{"compound": "CuZn₂GaTe₄", "space_group": "I4̄2m", "method": "HISS", "calculated band gap by HISS [eV]": 2.06, "calculated excess of the least direct gap over the band gap by HISS [eV]": 0.08}
{"compound": "ordered Mg₀.₅Cd₀.₅Se", "space_group": "Pna2₁", "method": "HISS", "calculated band gap by HISS [eV]": 3.01, "calculated excess of the least direct gap over the band gap by HISS [eV]": 0.00}
{"compound": "Sr₃N₂", "space_group": "Ia3̄", "method": "HISS", "calculated band gap by HISS [eV]": 1.66, "calculated excess of the least direct gap over the band gap by HISS [eV]": 0.00}
{"compound": "Li₂BeSiS₄", "space_group": "I4̄", "method": "HISS", "calculated band gap by HISS [eV]": 4.66, "calculated excess of the least direct gap over the band gap by HISS [eV]": 0.00}
{"compound": "ordered Ga₀.₅Al₀.₅Sb", "space_group": "R3m", "method": "HISS", "calculated band gap by HISS [eV]": 1.26, "calculated excess of the least direct gap over the band gap by HISS [eV]": 0.00}
{"compound": "MgHg4Te5", "space_group": "I-4m2", "method": "HISS", "calculated band gap by HISS [eV]": 0.71, "calculated excess of the least direct gap over the band gap by HISS [eV]": 0.00}
{"compound": "Li2ZnSnS4", "space_group": "Pc", "method": "HISS", "calculated band gap by HISS [eV]": 3.87, "calculated excess of the least direct gap over the band gap by HISS [eV]": 0.00, "experiment": "band gap 2.87 eV (powder, diffuse reflectance)"}
{"compound": "LaSnO", "space_group": "P4/nmm", "method": "HISS", "calculated band gap by HISS [eV]": 0.00}